{"formula": "wurtzite zinc sulphide", "sg": "P63mc, #186", "case": "from an initial WZ structure", "experimental value": "shear modulus = 33.3 GPa (single crystal), Young's modulus = 87.3 GPa (single crystal), C11 = 124 GPa (wurtzite (2H), single crystal, 298 K), C12 = 60 GPa (single crystal, ultrasonic), C13 = 50.9 GPa", "xc": "DFT (PBE)", "arithmetic mean of the Voigt and Reuss shear moduli [GPa]": 32.66, "Hill Young's modulus E_H [GPa]": 84.84, "C11 [GPa]": 116.4, "C12 [GPa]": 52.45, "C13 [GPa]": 39.63}
{"formula": "Hf2Ti6CN3", "sg": "C2/m, #12", "xc": "PET-MAD-S 1.6 (machine-learned potential)", "arithmetic mean of the Voigt and Reuss shear moduli [GPa]": 102.0, "Hill Young's modulus E_H [GPa]": 257.8, "Voigt-Reuss-Hill Poisson ratio ν_VRH": 0.264, "polycrystalline longitudinal sound velocity [km/s]": 6.600, "polycrystalline shear wave velocity [km/s]": 3.739, "elastic-constant Debye temperature T_D [K]": 523.2}
{"formula": "cubic STO", "sg": "Pm-3m, #221", "case": "Pmmm prior to relaxation", "experimental value": "shear modulus = 116.8 GPa, Young's modulus = 285 GPa, C11 = 311.6 GPa (cubic perovskite, single crystal, 295 K, resonant ultrasound spectroscopy), C12 = 102.5 GPa (single crystal, 293 K, ultrasonic), C44 = 123.6 GPa (single crystal, 293 K, ultrasonic)", "xc": "rigid-ion Morse (force field)", "arithmetic mean of the Voigt and Reuss shear moduli [GPa]": 96.32, "Hill Young's modulus E_H [GPa]": 242.8, "C11 [GPa]": 255.1, "C12 [GPa]": 125.9, "C44 [GPa]": 125.9, "energy difference ΔE with respect to the Pm-3m phase [meV per atom]": 0.00}
{"formula": "Sn6S5Se", "sg": "P-3m1", "xc": "PET-OMAD-S (machine-learned potential)", "arithmetic mean of the Voigt and Reuss shear moduli [GPa]": 24.75, "Hill Young's modulus E_H [GPa]": 65.27, "C11 [GPa]": 93.06, "C12 [GPa]": 35.28, "C13 [GPa]": 52.08, "C33 [GPa]": 74.07}
{"formula": "cubic germanium telluride", "sg": "Fm-3m, #225", "experimental value": "GeTe (R3m): shear modulus = 23.4 GPa (ultrasonic pulse-echo time of flight); GeTe (rhombohedral, R3m): Young's modulus = 58.5 GPa (ceramic, 300 K, derived from ultrasonic sound velocities)", "xc": "PBE+SOC", "arithmetic mean of the Voigt and Reuss shear moduli [GPa]": 40.34, "Hill Young's modulus E_H [GPa]": 94.87, "C11 [GPa]": 145.6, "C12 [GPa]": 0.39, "C44 [GPa]": 26.63}
{"formula": "ScInN2", "sg": "R-3m, #166", "xc": "SevenNet-l3i5 (machine-learned potential)", "arithmetic mean of the Voigt and Reuss shear moduli [GPa]": 94.89, "Hill Young's modulus E_H [GPa]": 242.1, "C11 [GPa]": 321.5, "C12 [GPa]": 117.9, "C13 [GPa]": 107.6, "C33 [GPa]": 310.6}
{"formula": "Pt2PdRuGe2Si2", "sg": "Pm, #6", "xc": "MACE-MPA-0 (machine-learned potential)", "arithmetic mean of the Voigt and Reuss shear moduli [GPa]": 63.67, "Hill Young's modulus E_H [GPa]": 169.4}
{"formula": "Cd3ZnS3Se", "sg": "P3m1, #156", "xc": "PET-OMat-S (machine-learned potential)", "arithmetic mean of the Voigt and Reuss shear moduli [GPa]": 18.84, "Hill Young's modulus E_H [GPa]": 50.56, "C11 [GPa]": 78.15, "C12 [GPa]": 42.54, "C13 [GPa]": 36.46, "C33 [GPa]": 92.91}
{"formula": "TaNb3W4Mo4", "sg": "Cm", "xc": "SevenNet-0 (machine-learned potential)", "arithmetic mean of the Voigt and Reuss shear moduli [GPa]": 30.29, "Hill Young's modulus E_H [GPa]": 87.13}
{"formula": "MgHgTe2", "sg": "P4/mmm, #123", "xc": "MACE-MPA-0 (machine-learned potential)", "arithmetic mean of the Voigt and Reuss shear moduli [GPa]": 16.87, "Hill Young's modulus E_H [GPa]": 44.48, "C11 [GPa]": 64.68, "C12 [GPa]": 32.98, "C13 [GPa]": 27.09, "C33 [GPa]": 63.56}
{"formula": "Sr4Sb2O", "sg": "I4/mmm, #139", "case": "in the unit cell of Sr4As2O", "xc": "DFT (PBE)", "arithmetic mean of the Voigt and Reuss shear moduli [GPa]": 31.63, "Hill Young's modulus E_H [GPa]": 81.37, "C11 [GPa]": 119.4, "C12 [GPa]": 32.29, "C13 [GPa]": 37.00}
{"formula": "HfNb3", "sg": "P2/m", "xc": "MACE-MPA-0 (machine-learned potential)", "arithmetic mean of the Voigt and Reuss shear moduli [GPa]": 20.59, "Hill Young's modulus E_H [GPa]": 58.95, "Voigt-Reuss-Hill Poisson ratio ν_VRH": 0.432, "polycrystalline longitudinal sound velocity [km/s]": 4.159, "polycrystalline shear wave velocity [km/s]": 1.443, "elastic-constant Debye temperature T_D [K]": 182.4}